Calculated properties

(La, Ta) co-doped monoclinic ZrO2 (P21/c) with 12.5% La and 12.5% Ta on the cation sites, σ = 0, single SQS configuration, Zr24La4Ta4O64
functional: DFT (LDA)
remark: not checked against measurements
calculated band gap (counting any defect levels): 3.16 eV

wurtzite Al0.75Sc0.25N with Lu on 4.17% of the cation sites, stress-free, one quasi-random Al34Sc12Lu2N48 cell, uniform polarization reversal through the layered hexagonal structure
functional: HSE06 on r2SCAN+rVV10 geometries
calculated band gap (at the transition state): 3.03 eV

w-Al0.67Sc0.33N:La with La at 12.5% of cation sites, σ = 0, single SQS configuration, Al26Sc16La6N48
functional: r2SCAN+rVV10
remark: the same calculation in HSE06 missed its lab check
calculated band gap (counting any defect levels): 2.80 eV

Cd-substituted Pbca HfO2 (antipolar orthorhombic), Cd/(all cations) = 6.25%, compensating O vacancy site fraction = 3.12%, σ = 0, single SQS configuration, Hf30Cd2O62
functional: DFT (r2SCAN)
remark: not checked against measurements
calculated band gap (counting any defect levels): 3.75 eV

periodic (001) heterostructure of alternating B1-phase SrO and BaO layers, P4/mmm phase, 1/1 cation-layer periodicity, no external stress
functional: HSE06 on r2SCAN+rVV10 geometries
remark: not checked against measurements; its symmetry isn't settled
calculated band gap: 3.58 eV

NbO2 (I4_1/a, no. 88)
functional: optB88-vdW//rev-vdW-DF2
remark: on a k-mesh that can miss the band edges
calculated band gap: 0.27 eV
expt.: NbO2 (distorted rutile (low-temperature tetragonal), I41/a): band gap = 0.57 eV (film, 20 nm, FTIR reflectance and transmittance)

van der Waals stack of 4 WSe2 layers ordered AbA, BcB, CaC, AbA from the bottom up, atomic planes listed from the bottom, A/B/C for anions and a/b/c for cations
functional: r2SCAN+rVV10
remark: not checked against measurements
calculated band gap: 1.28 eV

rutile TiO2 with 2 Ti replaced by Al and 1 oxygen vacancy in a supercell of 16 formula units, (100) epilayer, +2% biaxial strain, most stable atomic arrangement identified, sp. gr. P1
functional: DD-PBE0 on r2SCAN+rVV10 geometries
remark: not checked against measurements; the rutile cell can't hold a distortion that may lower it
calculated band gap: 3.40 eV

ZB AlN containing 12.5% zinc and 12.5% zirconium (cation basis), σ = 0, single SQS configuration, Al36Zn6Zr6N48
functional: DFT (LDA)
remark: the same calculation in HSE06 missed its lab check
calculated band gap (counting any defect levels): 1.95 eV

w-AlN:Sc with Sc at 33.3% of cation sites, (0001) film, +1% epitaxial strain, one Al32Sc16N48 SQS supercell
functional: r2SCAN+rVV10
remark: the same calculation in HSE06 missed its lab check
calculated band gap (counting any defect levels): 3.45 eV

ZrI2 (Pmn2_1, no. 31)
functional: rev-vdW-DF2
remark: on a k-mesh that can miss the band edges
calculated band gap: 0.28 eV
expt.: band gap = 0.1 eV (β (WTe2 type), approximate, electrical)

wurtzite-structure AlN containing 4.17 at.% gallium and 4.17 at.% yttrium relative to total cations, σ = 0, single SQS configuration, Al44Ga2Y2N48
functional: hybrid DFT (HSE06)
remark: this method missed its lab check
calculated band gap (counting any defect levels): 5.25 eV

AbBcA BaCcB-stacked α-In2Se3 bilayer with the fourfold-coordinated sides facing outward, anion sites in capitals, lowest plane first, at a biaxial strain of -2%
functional: HSE06 on r2SCAN+rVV10 geometries
remark: not checked against measurements; a layer's own planes slip at some shifts, so it may keep its form only by symmetry
calculated band gap: 1.42 eV

antipolar orthorhombic Pbca Hf0.5Zr0.5O2 with a silicon cation fraction of 6.25%, epitaxial constraint: polar phase (001), biaxial strain +1%, orientation of lowest energy for this phase, 1 SQS, Hf15Zr15Si2O64
functional: HSE06 on r2SCAN+rVV10 geometries
remark: not checked against measurements
calculated band gap (counting any defect levels): 5.25 eV

wurtzite-structure AlN containing 12.5 at.% calcium and 12.5 at.% zirconium relative to total cations, σ = 0, single SQS configuration, Al36Ca6Zr6N48
functional: HSE06 on r2SCAN+rVV10 geometries
remark: this method missed its lab check
calculated band gap (counting any defect levels): 2.60 eV

TiBa2O4 (Cmcm, no. 63)
functional: HSE06 on r2SCAN+rVV10 geometries
remark: functionals give different space groups
calculated band gap: 3.53 eV

rutile-phase TiO2, (101) film retaining 50% of the pseudomorphic strain on MoO2, P1 structure
functional: DFT-PBEsol
remark: not checked against measurements
calculated band gap: 1.96 eV

perovskite compound KTaO3, (001)-oriented film under -1% biaxial strain, space group P4mm
functional: HSE06 on r2SCAN+rVV10 geometries
remark: not checked against measurements
calculated band gap: 3.65 eV

Gd-substituted Pbca Hf0.5Zr0.5O2 (antipolar orthorhombic), Gd/(all cations) = 6.25%, compensating O vacancy site fraction = 1.56%, epitaxial constraint: polar phase (001), biaxial strain +3%, orientation of lowest energy for this phase, 1 SQS, Hf15Zr15Gd2O63
functional: HSE06 on r2SCAN+rVV10 geometries
remark: not checked against measurements; 4f levels left out
calculated band gap (counting any defect levels): 5.08 eV

tetragonal (P42/nmc) HfO2 with Ta on 12.5% of the cation sites and N on 6.25% of the anion sites, stress-free, one quasi-random Hf28Ta4O60N4 cell
functional: DFT (LDA)
remark: not checked against measurements; the tetragonal cell is distorted, and is tetragonal only on average
calculated band gap (counting any defect levels): 3.15 eV

monoclinic (P21/c) Hf0.5Zr0.5O2 with Al on 12.5% of the cation sites, Ti on 6.25% of the cation sites and compensating vacancies on 3.12% of the O sites, stress-free, one quasi-random Hf13Zr13Al4Ti2O62 cell
functional: hybrid DFT (HSE06)
remark: not checked against measurements
calculated band gap (counting any defect levels): 4.73 eV

a (100) superlattice of rutile TiO2 and SiO2, 3 and 3 cation planes in turn, stress-free, space group P2/m
functional: DD-PBE0 on r2SCAN+rVV10 geometries
remark: not checked against measurements
calculated band gap: 3.14 eV

polar orthorhombic (Pca21) Hf0.5Zr0.5O2 with Sc on 6.25% of the cation sites and compensating vacancies on 1.56% of the O sites, (111) film at +1% biaxial strain, one quasi-random Hf15Zr15Sc2O63 cell, uniform polarization reversal with the polar and spacer layers swapping roles
functional: HSE06 on r2SCAN+rVV10 geometries
calculated band gap (at the transition state): 5.42 eV

5-layer stack of BN in Ab Bc Ca Ab Ba stacking, atomic planes listed from the bottom, A/B/C for anions and a/b/c for cations
functional: HSE06 on r2SCAN+rVV10 geometries
remark: not checked against measurements
calculated band gap: 5.28 eV